Relaxed structures from a DFT study of Sc on Ge's site in GeSe (Pnma)

They can include metastable forms and reference structures, such as a clean host or a free molecule. Learned potentials proposed many of the starting structures, and made any amorphous part.

A periodic cell (Ge23ScSe24, charge +1), relaxed in HSE06:
48
Lattice="0 -3.7969 -9.0978 0 -11.3908 0 -10.9665 0 -4.5489" pbc="T T T"
Se -9.423 -12.284 -11.577
Se -9.455 -4.717 -11.506
Se -9.282 -8.506 -11.441
Ge -6.983 -12.296 -10.872
Ge -6.826 -8.471 -10.8
Ge -6.988 -4.645 -10.806
Ge -1.396 -12.423 -9.669
Ge -1.339 -8.586 -9.498
Se -7.223 -10.4 -9.159
Se -7.152 -6.564 -9.109
Se -7.344 -2.747 -9.144
Se -3.777 -12.428 -9.013
Se -3.827 -8.602 -9.022
Se -3.735 -4.8 -9.038
Ge -9.65 -10.389 -8.513
Ge -9.619 -6.587 -8.536
Ge -9.771 -2.803 -8.428
Ge -4.127 -10.512 -7.341
Ge -4.117 -6.713 -7.344
Ge -4.014 -2.938 -7.325
Se -9.304 -12.224 -6.753
Se -1.638 -10.458 -6.814
Se -9.33 -8.539 -6.773
Se -1.626 -6.698 -6.812
Se -9.282 -4.718 -6.84
Se -1.494 -2.871 -6.841
Ge -6.792 -4.657 -6.253
Ge -6.804 -12.251 -6.202
Ge -6.818 -8.517 -6.206
Ge -1.202 -12.33 -5.16
Ge -1.132 -4.806 -5.18
Ge -1.304 -8.579 -5.111
Se -3.7 -12.441 -4.581
Se -7.314 -10.403 -4.567
Se -7.101 -6.574 -4.584
Se -7.155 -2.784 -4.552
Se -3.784 -8.594 -4.544
Se -3.605 -4.802 -4.483
Sc -9.961 -10.409 -4.248
Ge -9.585 -6.54 -4.087
Ge -9.631 -2.865 -4.043
Ge -4.177 -10.544 -2.929
Ge -4.054 -2.909 -2.858
Ge -4.103 -6.703 -2.85
Se -1.712 -10.489 -2.275
Se -1.631 -6.701 -2.124
Se -1.586 -2.877 -2.121
Ge -1.351 -0.944 -0.564

A periodic cell (Ge23ScSe24, net moment 1 μB), relaxed in HSE06:
48
Lattice="0 -3.7969 -9.0978 0 -11.3908 0 -10.9665 0 -4.5489" pbc="T T T"
Sc -10.076 -14.203 -13.182
Ge -9.667 -6.64 -13.07
Se -9.397 -12.239 -11.493
Se -9.253 -8.506 -11.404
Se -9.444 -4.754 -11.42
Ge -6.954 -12.293 -10.852
Ge -6.801 -8.467 -10.764
Ge -6.97 -4.662 -10.789
Ge -1.33 -8.586 -9.573
Se -7.184 -10.397 -9.129
Se -7.118 -6.566 -9.067
Se -7.296 -2.759 -9.138
Se -3.757 -12.441 -9.02
Se -3.801 -8.593 -9.01
Se -3.706 -4.788 -9.034
Ge -9.603 -6.599 -8.564
Ge -9.641 -10.385 -8.544
Ge -9.746 -2.799 -8.473
Ge -4.117 -10.523 -7.351
Ge -4.087 -6.692 -7.335
Ge -4.043 -2.933 -7.332
Se -9.309 -4.717 -6.869
Se -9.32 -12.242 -6.816
Se -1.65 -10.451 -6.758
Se -9.343 -8.527 -6.812
Se -1.61 -6.708 -6.773
Se -1.524 -2.88 -6.783
Ge -6.829 -12.247 -6.217
Ge -6.845 -8.533 -6.224
Ge -6.837 -4.653 -6.242
Ge -1.287 -12.323 -5.088
Ge -1.162 -4.817 -5.118
Ge -1.355 -8.584 -5.039
Se -3.799 -12.459 -4.615
Se -7.371 -10.411 -4.594
Se -3.863 -8.574 -4.579
Se -7.125 -6.581 -4.586
Se -7.196 -2.773 -4.555
Se -3.656 -4.796 -4.496
Ge -9.602 -6.56 -4.022
Ge -4.268 -10.536 -2.971
Ge -4.153 -6.699 -2.863
Ge -4.082 -2.909 -2.855
Se -1.804 -10.474 -2.335
Se -1.607 -2.859 -2.158
Se -1.678 -6.724 -2.147
Ge -1.355 -8.687 -0.583
Ge -1.314 -0.855 -0.589

A periodic cell (Ge23ScSe24, charge -1), relaxed in HSE06:
48
Lattice="0 -3.7969 -9.0978 0 -11.3908 0 -10.9665 0 -4.5489" pbc="T T T"
Ge -9.665 -10.322 -13.105
Ge -9.738 -6.62 -13.049
Sc -10.1 -14.176 -12.81
Se -9.348 -12.141 -11.354
Se -9.204 -8.482 -11.399
Se -9.359 -4.802 -11.3
Ge -6.861 -12.245 -10.872
Ge -6.868 -4.647 -10.869
Ge -6.717 -8.437 -10.823
Ge -1.148 -4.238 -9.553
Se -7.143 -2.751 -9.186
Se -3.535 -12.465 -9.068
Se -7.048 -10.355 -9.148
Se -3.647 -8.571 -9.113
Se -7.027 -6.544 -9.129
Se -3.521 -4.674 -9.019
Ge -9.526 -10.35 -8.625
Ge -9.515 -6.592 -8.637
Ge -9.612 -2.764 -8.582
Ge -3.946 -10.499 -7.457
Ge -3.893 -6.667 -7.405
Ge -3.957 -2.849 -7.316
Se -9.254 -12.254 -6.932
Se -9.251 -8.479 -6.902
Se -9.25 -4.681 -6.935
Se -1.545 -10.445 -6.772
Se -1.527 -6.63 -6.664
Se -1.5 -2.921 -6.602
Ge -6.836 -12.218 -6.176
Ge -6.828 -8.511 -6.182
Ge -6.806 -4.621 -6.226
Ge -1.283 -12.32 -5.042
Ge -1.351 -8.545 -5.042
Se -3.798 -12.364 -4.635
Se -7.503 -10.387 -4.554
Se -3.863 -8.586 -4.611
Se -7.178 -6.552 -4.583
Se -3.892 -4.794 -4.637
Ge -1.364 -4.817 -4.64
Se -7.241 -2.753 -4.549
Ge -4.11 -10.489 -2.932
Ge -4.13 -6.676 -2.917
Ge -4.078 -2.897 -2.925
Se -1.595 -10.452 -2.479
Se -1.674 -6.661 -2.453
Se -1.639 -2.882 -2.427
Ge -1.252 -4.771 -0.823
Ge -1.14 -8.954 -0.539

A periodic cell (Ge23ScSe24, charge +1), relaxed in DD-RSH-CAM:
48
Lattice="0 -3.7969 -9.0978 0 -11.3908 0 -10.9665 0 -4.5489" pbc="T T T"
Se -9.42 -12.287 -11.578
Se -9.453 -4.715 -11.508
Se -9.279 -8.506 -11.44
Ge -6.972 -12.297 -10.871
Ge -6.814 -8.469 -10.799
Ge -6.979 -4.643 -10.804
Ge -1.394 -12.417 -9.666
Ge -1.331 -8.586 -9.494
Se -7.225 -10.399 -9.157
Se -7.151 -6.563 -9.105
Se -7.349 -2.745 -9.139
Se -3.786 -12.428 -9.016
Se -3.83 -8.604 -9.025
Se -3.738 -4.803 -9.04
Ge -9.662 -10.389 -8.513
Ge -9.631 -6.589 -8.534
Ge -9.787 -2.802 -8.423
Ge -4.14 -10.513 -7.339
Ge -4.13 -6.716 -7.344
Ge -4.023 -2.941 -7.324
Se -1.639 -10.457 -6.817
Se -9.33 -8.542 -6.765
Se -1.627 -6.698 -6.817
Se -9.282 -4.72 -6.836
Se -1.489 -2.87 -6.846
Se -9.303 -12.22 -6.746
Ge -6.781 -4.656 -6.254
Ge -6.792 -12.25 -6.204
Ge -6.805 -8.514 -6.207
Ge -1.186 -12.329 -5.162
Ge -1.111 -4.805 -5.185
Ge -1.293 -8.578 -5.111
Se -3.698 -12.444 -4.586
Se -7.311 -10.402 -4.569
Se -7.097 -6.573 -4.58
Se -3.784 -8.595 -4.546
Se -3.598 -4.803 -4.486
Se -7.154 -2.783 -4.55
Sc -9.967 -10.41 -4.254
Ge -9.591 -6.542 -4.088
Ge -9.64 -2.864 -4.044
Ge -4.189 -10.546 -2.929
Ge -4.116 -6.702 -2.851
Ge -4.064 -2.912 -2.86
Se -1.714 -10.488 -2.276
Se -1.635 -6.697 -2.126
Se -1.587 -2.88 -2.123
Ge -1.347 -0.947 -0.562

A periodic cell (Ge23ScSe24, net moment 1 μB), relaxed in DD-RSH-CAM:
48
Lattice="0 -3.7969 -9.0978 0 -11.3908 0 -10.9665 0 -4.5489" pbc="T T T"
Sc -10.073 -14.2 -13.182
Ge -9.68 -6.645 -13.079
Se -9.402 -12.246 -11.5
Se -9.251 -8.506 -11.403
Se -9.447 -4.744 -11.429
Ge -6.942 -12.296 -10.858
Ge -6.79 -8.466 -10.764
Ge -6.958 -4.66 -10.791
Ge -1.323 -8.586 -9.573
Se -7.185 -10.401 -9.128
Se -7.114 -6.562 -9.06
Se -7.299 -2.758 -9.136
Se -3.755 -12.446 -9.024
Se -3.803 -8.593 -9.014
Se -3.705 -4.786 -9.037
Ge -9.613 -6.601 -8.564
Ge -9.654 -10.384 -8.546
Ge -9.762 -2.797 -8.466
Ge -4.125 -10.525 -7.353
Ge -4.094 -6.691 -7.334
Ge -4.049 -2.933 -7.329
Se -9.311 -4.718 -6.865
Se -9.324 -12.234 -6.803
Se -1.65 -10.453 -6.761
Se -9.349 -8.533 -6.801
Se -1.608 -6.706 -6.775
Se -1.515 -2.878 -6.788
Ge -6.821 -12.246 -6.217
Ge -6.837 -8.53 -6.226
Ge -6.827 -4.655 -6.244
Ge -1.277 -12.321 -5.083
Ge -1.153 -4.815 -5.111
Ge -1.347 -8.585 -5.033
Se -3.803 -12.459 -4.626
Se -7.38 -10.41 -4.588
Se -3.868 -8.572 -4.584
Se -7.12 -6.582 -4.579
Se -7.197 -2.773 -4.552
Se -3.662 -4.796 -4.507
Ge -9.613 -6.557 -4.033
Ge -4.275 -10.537 -2.972
Ge -4.161 -6.697 -2.864
Ge -4.087 -2.909 -2.859
Se -1.801 -10.475 -2.337
Se -1.604 -2.858 -2.159
Se -1.676 -6.73 -2.145
Ge -1.342 -8.693 -0.573
Ge -1.303 -0.849 -0.579

A periodic cell (Ge23ScSe24, charge -1), relaxed in DD-RSH-CAM with forces of up to 0.14 eV/Å left:
48
Lattice="0 -3.7969 -9.0978 0 -11.3908 0 -10.9665 0 -4.5489" pbc="T T T"
Ge -9.779 -6.611 -13.021
Sc -10.022 -14.181 -12.902
Se -9.332 -12.167 -11.397
Se -9.2 -8.489 -11.389
Se -9.374 -4.763 -11.314
Ge -6.835 -12.259 -10.863
Ge -6.705 -8.437 -10.816
Ge -6.866 -4.638 -10.848
Ge -1.15 -4.265 -9.561
Se -7.154 -2.743 -9.157
Se -3.546 -12.468 -9.078
Se -7.047 -10.362 -9.142
Se -3.66 -8.567 -9.106
Se -7.021 -6.539 -9.112
Se -3.537 -4.683 -9.029
Ge -9.532 -10.35 -8.622
Ge -9.525 -6.582 -8.643
Ge -9.643 -2.751 -8.559
Ge -3.95 -10.51 -7.453
Ge -3.906 -6.665 -7.396
Ge -3.966 -2.855 -7.318
Se -9.258 -12.228 -6.896
Se -9.255 -8.485 -6.893
Se -9.266 -4.681 -6.935
Se -1.538 -10.449 -6.76
Se -1.518 -6.634 -6.661
Se -1.491 -2.921 -6.623
Ge -6.803 -12.233 -6.188
Ge -6.79 -8.498 -6.208
Ge -6.806 -4.603 -6.224
Ge -1.28 -12.333 -5.04
Ge -1.346 -8.554 -5.021
Ge -1.367 -4.807 -4.654
Se -3.816 -12.383 -4.647
Se -7.415 -10.38 -4.571
Se -3.88 -8.582 -4.617
Se -7.149 -6.553 -4.59
Se -3.899 -4.786 -4.638
Se -7.246 -2.743 -4.542
Ge -9.649 -6.525 -4.014
Ge -4.155 -10.501 -2.947
Ge -4.142 -6.676 -2.916
Ge -4.106 -2.899 -2.924
Se -1.629 -10.461 -2.477
Se -1.668 -6.671 -2.422
Se -1.651 -2.876 -2.404
Ge -1.25 -4.768 -0.799
Ge -1.141 -8.939 -0.562
